First-principles data

Al6 As1 P5 [No. 146] by SevenNet-0 (machine-learned potential) (remark: without LO-TO splitting) -> highest zone-center phonon 393 cm⁻¹
fluorite CaF$_{2}$, +6.75% shear strain between [001] and [110] by GGA-PBEsol (remark: without LO-TO splitting) -> highest zone-center phonon 327 cm⁻¹; vs measured: unstrained CaF2 (fluorite, Fm-3m): highest zone-centre phonon = 323 cm⁻¹ (single crystal, 300 K, Raman spectroscopy)
ordered In$_{0.25}$Ga$_{0.5}$Al$_{0.25}$Sb [No. 25], at 4 GPa by PET-OMat-S (machine-learned potential) (remark: without LO-TO splitting) -> highest zone-center phonon 338 cm⁻¹
Fe2 Mn1 Ni12 Pd1 [No. 166] by PET-OMat-S (machine-learned potential) (remark: without LO-TO splitting) -> highest zone-center phonon 299 cm⁻¹
B1 CsBr, -3% biaxial strain in the (001) plane by PBE+D4 (remark: without LO-TO splitting) -> highest zone-center phonon 89 cm⁻¹; vs measured: unstrained CsBr (Pm-3m): highest zone-centre phonon = 76.39 cm⁻¹ (measured phonon dispersion)
ordered In$_{0.5}$Ga$_{0.5}$S, free-standing 2D crystal by PBE+D3(BJ) (remark: without LO-TO splitting) -> highest zone-center phonon 330 cm⁻¹
Mg2Pb [Fm-3m], +2% uniaxial strain along [110] by GGA-PBEsol (remark: without LO-TO splitting) -> highest zone-center phonon 208 cm⁻¹
Br1 I1 Pb1, free-standing 2D crystal by MACE-MPA-0 (machine-learned potential) (remark: without LO-TO splitting) -> highest zone-center phonon 131 cm⁻¹